Relaxed structures from a DFT study of ZnSe (F-43m) with Na on 3.12% of the Zn sites (6.9×10²⁰ cm⁻³); periodic array of neutral dopants, at the undoped r2SCAN lattice

They can include metastable forms, forms that only their symmetry keeps from distorting, and reference structures, such as a clean host or a free molecule. Many lattices were held, and may come from another functional.

A doped cell (1 Na, 32 Se and 31 Zn atoms), relaxed in r2SCAN on the undoped crystal's lattice:
64
Lattice="11.333 0 0 0 11.333 0 0 0 11.333" pbc="T T T"
Na 0 0 0
Zn 5.667 0 0
Zn 2.855 2.855 0.019
Zn 0 5.667 0
Zn 5.667 5.667 0
Zn 8.478 8.478 0.019
Se 7.085 1.419 1.419
Se 9.914 4.248 1.419
Se 4.274 4.274 1.427
Se 1.419 7.085 1.419
Se 7.059 7.059 1.427
Se 4.248 9.914 1.419
Se 1.541 1.541 1.541
Se 9.792 9.792 1.541
Zn 5.669 2.832 2.832
Zn 2.832 5.669 2.832
Zn 8.501 5.664 2.832
Zn 5.664 8.501 2.832
Zn 2.855 0.019 2.855
Zn 0.019 2.855 2.855
Zn 11.314 8.478 2.855
Zn 8.478 11.314 2.855
Se 9.914 1.419 4.248
Se 1.419 9.914 4.248
Se 4.274 1.427 4.274
Se 1.427 4.274 4.274
Se 7.083 4.25 4.25
Se 4.25 7.083 4.25
Se 9.906 7.059 4.274
Se 7.059 9.906 4.274
Zn 0 0 5.667
Zn 5.667 0 5.667
Zn 2.832 2.832 5.669
Zn 8.501 2.832 5.664
Zn 0 5.667 5.667
Zn 5.667 5.667 5.667
Zn 2.832 8.501 5.664
Zn 8.501 8.501 5.669
Se 1.419 1.419 7.085
Se 7.059 1.427 7.059
Se 4.25 4.25 7.083
Se 9.906 4.274 7.059
Se 1.427 7.059 7.059
Se 7.083 7.083 7.083
Se 4.274 9.906 7.059
Se 9.914 9.914 7.085
Zn 8.478 0.019 8.478
Zn 5.664 2.832 8.501
Zn 11.314 2.855 8.478
Zn 2.832 5.664 8.501
Zn 8.501 5.669 8.501
Zn 0.019 8.478 8.478
Zn 5.669 8.501 8.501
Zn 2.855 11.314 8.478
Se 9.792 1.541 9.792
Se 1.541 9.792 9.792
Se 4.248 1.419 9.914
Se 1.419 4.248 9.914
Se 7.059 4.274 9.906
Se 4.274 7.059 9.906
Se 9.914 7.085 9.914
Se 7.085 9.914 9.914
Zn 8.478 2.855 11.314
Zn 2.855 8.478 11.314
